Computed values

Q: What does r2SCAN give for LuAgO2 in P63/mmc (strained +2.25% in shear between [0001] and [1-100])?
A: The electron effective mass is 0.52 m0.

Q: What does WC give for CoNiSi2 in P21?
A: The N(E) within ~0.2 eV of EF is 0.405 states/eV per atom.

Task: estimate the LDA result for L12 FePt3 (remark: not the ground state).
Answer: magnetic moment 1.02 Bohr magnetons per atom
Measurements on FePt3 (disordered fcc, Fm-3m) find a saturation moment per atom of 1 μB (disordered by cold working, low temperature).

Task: estimate the vdW-DF-C09 result for SrCu2GeSb2 in P-3m1 (ε_biax = -2% in the (0001) plane).
Answer: N(E) within ~0.2 eV of EF 0.115 states/eV per atom

Q: What does HSE06+D3 give for C8H16N2O8S2 in P-1 (P = 1.5 GPa)?
A: The calculated band gap Eg is 4.61 eV.

Task: estimate the rVV10 result for PdSnSe4 in C2/m (initialized in the P-1 phase).
Answer: bulk modulus B 46 GPa

Task: estimate the PBEsol result for PbZn4S3Se2 in R3m (remark: without LO-TO splitting).
Answer: highest Γ-point phonon frequency 331 cm^-1

Task: estimate the non-SCC DFTB (tight binding) result for silica in Ama2 (P = 8 GPa).
Answer: volume per atom 11.3 Å3/atom
In experiments on SiO2 (P3221) at ambient pressure, the volume is 13.03 Å³/atom (diffraction).

Q: What does WC give for MnAl2 in P4/mmm (same cell size and shape as MnGa2)?
A: The magnetic moment is 0.41 Bohr magnetons per atom.

Q: What does r2SCAN give for Sn2TiO4 in P42/mbc?
A: The lattice parameter a is 8.539 Å, the lattice parameter c is 5.934 Å, the volumetric mass density is 5.361 g/cm3, the mean nearest-neighbor separation is 2.014 Å, the minimum distance from Ti to its nearest neighbors is 1.975 Å and the longest Ti bond length in the first coordination shell is 1.984 Å.
In experiments on it, a = 8.492, c = 5.923 Å (X-ray diffraction).

Q: What does PET-OMat-S (machine-learned potential) give for Cu3Ag3In2 in R-3m (ε_biax = +1.5% in the (10-10) plane)?
A: The volume per atom is 17.0 Å3/atom.

Task: estimate the SCAN result for aluminum arsenate in P1 (remark: doubtful: it includes the strain energy of another functional's geometry).
Answer: ΔEf -2.05 eV atom⁻¹
In experiments on AlAsO4 (P3121), the formation enthalpy is -1431.1 kJ/mol (298.15 K).

Task: estimate the HSE06 result for SrZn6 in P4/mmm.
Answer: calculated band gap Eg 0.00 eV

Q: What does HSE06 give for MgSiCl6 in R-3?
A: The volumetric mass density is 2.576 g/cm3, the mean nearest-neighbor separation is 2.255 Å, the lattice parameter a is 6.043 Å, the lattice parameter c is 16.21 Å and the average nearest-neighbor distance at the 6-coordinate Mg site is 2.540 Å.

Q: What does r2SCAN give for La3RuPb in Pm-3m (on the lattice of La3RuSn)?
A: The bulk modulus B is 57 GPa.

Task: estimate the HSE06 result for KMgBiI6 in P312.
Answer: ΔEf -1.06 eV atom⁻¹

Q: What does PET-OMAD-S+D3(BJ) (machine-learned potential) give for C12H16ZnN2S8 in C2/m?
A: The volume per atom is 12.2 Å3/atom.

Q: What does GAM give for MgZn4SSe4 in I-4m2?
A: The ΔEf is -0.61 eV atom⁻¹.

Task: estimate the PET-OMat-S (machine-learned potential) result for germanium carbide in P3m1.
Answer: volume per atom 12.2 Å3/atom

Q: What does MACE-MPA-0+D3(BJ) (machine-learned potential) give for CO2 in Pbcn?
A: The energy relative to the Pa-3 phase is 8.52 meV per atom.

Task: estimate the HSEsol result for CrB-type scandium monosilicide (P = 8 GPa).
Answer: N(E) within ~0.2 eV of EF 0.362 states/eV per atom and Fermi velocity averaged over the Fermi surface 6.327 10⁵ m/s

Q: What does r2SCAN give for Ti4RuAu in P4/mmm (+1.2% uniaxial strain along [001])?
A: The lattice parameter a is 3.031 Å, the lattice parameter c is 10.57 Å, the volumetric mass density is 8.371 g/cm3, the mean nearest-neighbor separation is 2.740 Å, the minimum distance from Ru to its nearest neighbors is 2.644 Å and the longest Ru bond length in the first coordination shell is 2.644 Å.

Q: What does HSE06 give for CdZn7O8 in P3m1 (ε_biax = +1% in the (11-20) plane)?
A: The lattice parameter a is 3.307 Å, the lattice parameter c is 21.61 Å, the volumetric mass density is 5.722 g/cm3, the mean nearest-neighbor separation is 2.000 Å, the minimum distance from Zn to its nearest neighbors is 1.977 Å and the longest Zn bond length in the first coordination shell is 2.007 Å.

Task: estimate the r2SCAN result for Ga6NP4As in P3m1 (P = 10 GPa).
Answer: volume per atom 17.5 Å3/atom